{"compound": "AlB2-type ZrB2", "experimental value": "volume 10.18 Å³/atom (diffraction)", "method": "PET-OMAD-S (machine-learned potential)", "volume [Å³/atom]": 10}
{"compound": "Ga2TiO5", "space_group": "C2/c", "system": "-0.8% uniaxial strain along [010]", "method": "GFN1-xTB (tight binding)", "volume [Å³/atom]": 10}
{"compound": "hexagonal Gd2O3", "experimental value": "Gd2O3 (Ia-3): volume 15.80 Å³/atom (293 K, diffraction)", "method": "DFT (PBEsol)", "volume [Å³/atom]": 14}
{"compound": "AlAg2Co", "space_group": "R-3m", "method": "PET-OMat-S (machine-learned potential)", "remark": "without LO-TO splitting", "top optical phonon [cm-1]": 252}
{"compound": "VTiCa2O6", "space_group": "P4/mmm", "method": "hybrid DFT (HSE06)", "remark": "doubtful", "largest spin moment on one atom [μB]": 0.783}
{"compound": "TaSi3C3Sn", "space_group": "Pmm2", "method": "PET-OMAD-S (machine-learned potential)", "energy of formation [eV/atom]": 0.3}
{"compound": "dyscrasite (Ag3Sb)", "space_group": "Pmm2", "system": "+2% biaxial strain parallel to (100)", "method": "DFT (PBE)", "density of states within about 0.2 eV of the Fermi level [states/eV per atom]": 0.321, "mean in-plane stress, positive in tension [GPa]": 1.878}
{"compound": "CsH2PO4", "space_group": "P21", "experimental value": "volume 14.64 Å³/atom (diffraction)", "method": "PBE+D3(BJ)", "volume [Å³/atom]": 15}
{"compound": "α-Ti", "method": "PET-OMAD-S (machine-learned potential)", "remark": "without LO-TO splitting", "top optical phonon [cm-1]": 225}
{"compound": "ordered W0.5Mo0.5Te2", "system": "two-dimensional crystal", "method": "DFT (PBE)", "electron affinity [eV]": 3.6}
{"compound": "Ag2ReCl6", "space_group": "R-3", "method": "DFT (PBE)", "largest spin moment on one atom [μB]": 1.732}
{"compound": "ordered Ge1.5Si1.5N4", "space_group": "Pm", "system": "-2% biaxial strain parallel to (010)", "method": "PET-OMat-S (machine-learned potential)", "volume [Å³/atom]": 11}
{"compound": "Mo2Ta2CN3", "space_group": "P4/mmm", "system": "under 8 GPa", "method": "DFT (LDA)", "remark": "doubtful", "density of states within about 0.2 eV of the Fermi level [states/eV per atom]": 0.604}
{"compound": "In3AlP4", "space_group": "P-43m", "system": "-1.2% biaxial strain in the (001) plane", "experimental value": "In3AlP4 (alloy, P63mc): band gap 2.05 eV (nanostructure, 300 K, cathodoluminescence)", "method": "GW (G0W0 from PBEsol)", "calculated smallest direct gap [eV]": 1.773}
{"compound": "Ir8Nb2TaTi", "space_group": "R3m", "method": "DFT (LDA)", "calculated band gap [eV]": 0.0}
{"compound": "In2Cu3ScO6", "space_group": "C2/m", "system": "+1.6% biaxial strain parallel to (001)", "method": "PET-OMat-S (machine-learned potential)", "volume [Å³/atom]": 14}